RbICl6 [R-3m] by AM05 => ΔE_f -0.75 eV atom⁻¹
C6H6I2N2O [P-1] by r²SCAN+D3(BJ)-ATM => ΔE_f -0.25 eV atom⁻¹
trigonal Cu5Ni4Ru3 [No. 156] by MACE-MPA-0 (machine-learned potential) => ΔE_f 0.26 eV atom⁻¹
trigonal Mo2S2Se4Ta [No. 156] by rev-vdW-DF2 => ΔE_f -0.85 eV atom⁻¹
trigonal NiPt2Si2 [No. 156] by LAK (remark: doubtful: it includes the strain energy of another functional's geometry) => ΔE_f -0.26 eV atom⁻¹
Zr2RuPt3Si4 [P-4m2] by DFT (r2SCAN) => ΔE_f -0.99 eV atom⁻¹
inverse Heusler CoFe2Ge by SevenNet-0 (machine-learned potential) => ΔE_f -0.19 eV atom⁻¹
rhombohedral RhSr2Zn [No. 160] by SevenNet-l3i5 (machine-learned potential) => ΔE_f -0.46 eV atom⁻¹
orthorhombic Co2IrMo2Ru3 [No. 25] by DFT (PBEsol) => ΔE_f -0.07 eV atom⁻¹
monoclinic In2Pd4Sb2Ti3Zr [No. 5] by hybrid DFT (HSE06) => ΔE_f -0.72 eV atom⁻¹
trigonal Mg4Nb2O9 [No. 150], P321 site ordering, fraction of unlike pairs = 8% by MACE-MPA-0 (machine-learned potential) => ΔE_f -2.73 eV atom⁻¹; vs observed: Mg4Nb2O9 (P-3c1): formation enthalpy = -4424 kJ/mol (powder, DSC heat of reaction of MgO with Nb2O5)
monoclinic C5H8NO3PSe [No. 14] by r²SCAN+D3(BJ) => ΔE_f -0.57 eV atom⁻¹
orthorhombic Ga2O2Sn5Zr [No. 38] by hybrid DFT (HSE06) => ΔE_f -0.40 eV atom⁻¹
tetragonal Ba2FInO3 [No. 129] by DFT (PBEsol) => ΔE_f -2.58 eV atom⁻¹
tetragonal Ga3Ir4Zn [No. 123] by DFT (PBEsol) => ΔE_f -0.40 eV atom⁻¹
tetragonal As4CdGa2Sn [No. 121] by DFT (r2SCAN) => ΔE_f -0.31 eV atom⁻¹